crystal, space group, case, theory, volume per atom [Å3/atom], experimental value
tetragonal SiS2, I-42d, -3% uniaxial strain along [001], DFT (r2SCAN), 22.3, unstrained SiS2 (I-42d): volume = 21.34 Å³/atom (diffraction)
ordered Mg0.4Hg0.2Zn0.4O, R3m, at p = 12 GPa, hybrid DFT (HSE06), 11.8, -